Simulation summary

In5GaN3As3 [P3m1, trigonal], external pressure of 20 GPa | DFT (PBEsol) | N(E) within ~0.4 eV of EF: 0.272 states/eV per atom
Ti5Pt [Cmmm] | r2SCAN meta-GGA | volume: 16.4 Å3/atom
K2Hf2O5 [C2/m, monoclinic] | DFT (PBEsol) (remark: doubtful: two programs disagree under PBEsol) | ΔEf: -2.80 eV/atom
Sc9Al3N2 [P-3m1] | TM | volume: 18.4 Å3/atom
Ga4NP2As [Cm, monoclinic], -3% uniaxial deformation along [001] | HSE12 | calculated minimum direct band gap: 0.910 eV
Pd2Cu3In2 [C2/m, monoclinic] | HSE06 hybrid DFT (remark: without LO-TO splitting) | highest phonon wavenumber at q = 0 (without LO–TO splitting): 193 cm^-1
La4Ti3O12 [R-3, rhombohedral], external pressure of 6 GPa | DFT (PBEsol) | calculated electronic band gap: 2.98 eV [lab value: La4Ti3O12 (R-3): optical gap 3.9 eV (at an unstated temperature, from a diffuse-reflectance Tauc plot, on a powder)]
HfTi2C2 [P3m1, trigonal], external pressure of 10 GPa | MN15-L | N(E) within ~0.2 eV of EF: 0.297 states/eV per atom
SiPd2 [I4/mmm, tetragonal], shear strain of +3.38% between the [100] and [001] directions | HSE06 hybrid DFT (remark: doubtful) | mean Fermi speed: 10.16 10⁵ m/s
ordered W0.5Mo0.5AsBr [P3m1, trigonal], biaxial ε∥ = -2%, (0001) plane | evGW0@PBEsol | calculated minimum direct band gap: 1.335 eV
HfTa2VC3 [R3m] | DFT (PBEsol) | N(E) within ~0.2 eV of EF: 0.621 states/eV per atom
WTiSn2Te8 [C2/m, monoclinic] | PET-OMAD-S (machine-learned potential) | bulk elastic modulus: 20 GPa
Ti6Tl2O [Fm-3m, cubic] | DFT (PBEsol) | Hill shear modulus: 52.11 GPa | E_VRH: 139.0 GPa | elastic tensor component C11: 170.0 GPa | elastic tensor component C12: 124.4 GPa | elastic tensor component C44: 89.75 GPa | Poisson's ratio νH in the Hill approximation: 0.334
Au3NbS3Se [R3m] | mTASK | electron effective mass m*: 0.27 m₀
TaNbPd6 [P-6m2], -1% biaxial strain in the (11-20) plane | HSE06 hybrid DFT | calculated electronic band gap: 0.00 eV
CoPdAu2In [P3m1, trigonal] | PET-OMat-S (machine-learned potential) | elastic tensor component C44: 25.15 GPa | Poisson's ratio νH in the Hill approximation: 0.412 | polycrystalline P-wave velocity: 3.314 km/s | transverse sound velocity vt of the polycrystalline aggregate: 1.280 km/s | Debye temperature ΘD from the average sound velocity: 163.1 K
NbCo2 [P6_3/mmc, hexagonal], biaxial ε∥ = -0.8%, (0001) plane | HISS (remark: doubtful: the run may have ended in a false, metastable or unconverged electronic or spin state) | N(E) within ~0.4 eV of EF: 0.371 states/eV per atom | spin polarization ratio near the Fermi energy: 18.20 % | maximum site-projected spin moment: 2.048 μB
ordered Sn0.5Ge0.5Se [Pm, monoclinic], +1.5% uniaxial deformation along [010] | HSE06@PBE | calculated minimum direct band gap: 1.389 eV
sulvanite Cu3VS4 [P-43m] | GW (G₀W₀@HSE06) | calculated electronic band gap: 2.27 eV [lab value: band gap 1.55 eV (powder, optical spectroscopy)]
Mo2IrGe2 [P4/mbm, tetragonal], at the lattice parameters of Ti2IrGe2 | DFT (PBEsol) | calculated electronic band gap: 0.00 eV
Sr2AlNbO6 [Fm-3m], +1.2% uniaxial strain along [111] | HSE06 hybrid DFT (remark: doubtful) | harmonic average of the effective mass of holes over crystal directions: 1.120 m₀
MnCo2Ni9 [P4/mmm] | DFT (PBEsol) (remark: without LO-TO splitting) | highest phonon wavenumber at q = 0 (without LO–TO splitting): 293 cm^-1
P2-type NaCoO2 | PET-OMat-S (machine-learned potential) | volume: 9.7 Å3/atom
HfNi6Ge6 [P6/mmm, hexagonal], biaxial ε∥ = +1.5%, (0001) plane | HSE06 hybrid DFT | N(E) within ~0.4 eV of EF: 0.390 states/eV per atom | strain-induced change in total energy: 5.489 meV/atom | mean in-plane stress (negative in compression): 4.437 GPa
Na2ZrSeO6 [R-3], +2% biaxial strain in the (0001) plane | PET-OMat-S (machine-learned potential) | volume: 11.7 Å3/atom
CaTl2Bi2 [Cmcm, orthorhombic] | DFT-LDA | calculated electronic band gap: 0.00 eV
full-Heusler Co2FeAl | TM | volume: 11.2 Å3/atom
Ti5W4Al [P4/mmm, tetragonal] | rMS-RPBEl | N(E) within ~0.2 eV of EF: 1.218 states/eV per atom
CuInTe2 [I-42d] | PBEsol0 | calculated minimum direct band gap: 1.449 eV [lab value: band gap 0.95 eV]
SrCF [C2/m], -4.5% biaxial strain in the (001) plane | DFT (PBEsol) | strain-induced change in total energy: 25.09 meV/atom | mean in-plane stress (negative in compression): -5.303 GPa
C2H8FN4O4P [Cc], -2.4% uniaxial strain along [001] | rVV10 | strain-induced change in total energy: 0.261 meV/atom | σ (uniaxial, tension positive): -0.454 GPa
SNF [P-42_1c, tetragonal], external pressure of 1 GPa | r2SCANh | calculated electronic band gap: 4.52 eV